Simulation summary

| Compound | Symmetry | System | Method | Cell volume per atom [A^3/atom] | experiment |
|---|---|---|---|---|---|
| Si8CGe7 | Amm2 | - | GFN1-xTB (tight binding) | 21.2 | - |
| NiAgAl2 | R3m, no. 160 | under biaxial strain of -3% in the (0001) plane | PBEsol | 13.9 | - |
| FeAg | R-3m, no. 166 | - | MACE-MPA-0 (machine-learned potential) | 15.1 | - |
| ordered Zr0.75Ti0.25O2 | P-4m2, no. 115 | - | PET-OMAD-S (machine-learned potential) | 10.7 | - |
| CsRbAgBiCl6 | F-43m | - | MACE-MPA-0 (machine-learned potential) | 32.9 | - |
| cubic PbF2 | - | under biaxial strain of -1.2% in the (001) plane | vdW-DF | 18.5 | unstrained PbF2 (Fm-3m): volume 18.02 Å³/atom (diffraction) |
| ordered Ga0.2Al0.8P | Imm2, no. 44 | - | GFN1-xTB (tight binding) | 21.6 | - |
| tau-MnAl | P4/mmm, no. 123 | - | PBE | 13.2 | - |